Calculations on orthorhombic dichromium boride with PET-OMat-S (machine-learned potential) yield a formation energy of -0.38 eV atom⁻¹. Calculations on Sn2GeS2Se4 in C2/m with r2SCAN+D3(BJ) yield a formation energy of -0.39 eV atom⁻¹. With GGA-PBEsol, we obtain for MgTl2SiTe2Se2 in C2 a formation energy of -0.49 eV atom⁻¹. Calculations on α-ferrous molybdate with OFR2 (remark: doubtful: it includes the strain energy of another functional's geometry) yield a formation energy of -1.77 eV atom⁻¹. Experiment gives it a formation enthalpy of -1060 kJ/mol (298 K, Kubaschewski's thermochemical tables). With LDA, we obtain for AgCu6 in Immm (remark: doubtful: it includes the strain energy of another functional's geometry) a formation energy of 0.08 eV atom⁻¹. With PET-OMAD-S (machine-learned potential), we obtain for RhPt4 in R-3m a formation energy of -0.01 eV atom⁻¹. With optB88-vdW, we obtain for a 2D sheet of TaWReS6 in Cm (1 ML) (remark: doubtful: it includes the strain energy of another functional's geometry) a formation energy of -0.99 eV atom⁻¹. With r2SCAN+rVV10, we obtain for MoOICl3 in P1 a formation energy of -1.21 eV atom⁻¹. With HSE, we obtain for ScGeSbTe4 in Cm a formation energy of -0.47 eV atom⁻¹. Calculations on Li2BaSiSTe3 in Cm with HSE (remark: doubtful: it includes the strain energy of another functional's geometry) yield a formation energy of -1.13 eV atom⁻¹. Calculations on Bi2InSbSTe5 in Pm with PET-OMAD-S+D3(BJ) (machine-learned potential) yield a formation energy of -0.24 eV atom⁻¹. Calculations on ScRh3 in Pm-3m with OFR2 (remark: doubtful: it includes the strain energy of another functional's geometry) yield a formation energy of -0.59 eV atom⁻¹. Experiment gives it a formation enthalpy of -207 kJ/mol (give or take 0.015, by direct synthesis calorimetry). Calculations on Mn2Ag2AlS6 in C2/m with PET-OMat-S (machine-learned potential) yield a formation energy of -0.57 eV atom⁻¹. With SOGGA, we obtain for RhPt2Ni2Al5 in P4/mmm (remark: doubtful: it includes the strain energy of another functional's geometry) a formation energy of -0.85 eV atom⁻¹. With OFR2, we obtain for Mo2WPt6Cu3 in Cmmm (remark: doubtful: it includes the strain energy of another functional's geometry) a formation energy of -0.29 eV atom⁻¹. Calculations on La2NiSn4 in Amm2 with r2SCAN+rVV10 (remark: doubtful: it includes the strain energy of another functional's geometry) yield a formation energy of -0.75 eV atom⁻¹. With r²SCAN, we obtain for Sr2NiSbO6 in Fm-3m a formation energy of -2.18 eV atom⁻¹. With GGA-PBEsol, we obtain for BaNiGa2 in Cmcm a formation energy of -0.46 eV atom⁻¹. Calculations on ZrNbNiSi2 in C2/m with optB88-vdW (remark: doubtful: it includes the strain energy of another functional's geometry) yield a formation energy of -0.73 eV atom⁻¹. Calculations on Pd6AgAlGa in Fmm2 with SCAN+rVV10 yield a formation energy of -0.50 eV atom⁻¹. With r2SCAN+rVV10, we obtain for Fe7Ga3 in C2/m (remark: doubtful: it includes the strain energy of another functional's geometry) a formation energy of -0.12 eV atom⁻¹. With GGA-PBEsol, we obtain for ordered Cd0.8Hg0.2O in C2/m a formation energy of -0.89 eV atom⁻¹. Calculations on Sc2HfNiCu2Al3 in Amm2 with optB86b-vdW (remark: doubtful: it includes the strain energy of another functional's geometry) yield a formation energy of -0.53 eV atom⁻¹. With r2SCAN+rVV10, we obtain for Mg2Zn2S3Te in Cm a formation energy of -1.14 eV atom⁻¹. Calculations on Y2FeCo3 in P63/mmc with optPBE-vdW (remark: doubtful: it includes the strain energy of another functional's geometry) yield a formation energy of -0.17 eV atom⁻¹. Calculations on BaSrCu2O3 in P-1 with GGA-PBEsol yield a formation energy of -1.73 eV atom⁻¹. Calculations on BeZn7Te8 in Amm2 with AM05 (remark: doubtful: it includes the strain energy of another functional's geometry) yield a formation energy of -0.39 eV atom⁻¹. Calculations on LaRhSiN in P4/nmm with HSE (remark: doubtful: it includes the strain energy of another functional's geometry) yield a formation energy of -1.41 eV atom⁻¹. Calculations on ordered AlAs0.6Sb0.4 in Imm2 with optPBE-vdW (remark: doubtful: it includes the strain energy of another functional's geometry) yield a formation energy of -0.40 eV atom⁻¹. Calculations on K2CdGeS4 in I-42m with LDA (remark: doubtful: it includes the strain energy of another functional's geometry) yield a formation energy of -0.93 eV atom⁻¹. With GGA-PBEsol, we obtain for Ta2NbWC2 in P3m1 a formation energy of -0.50 eV atom⁻¹. Calculations on Hf8C4N in R-3m with HSE yield a formation energy of -1.01 eV atom⁻¹.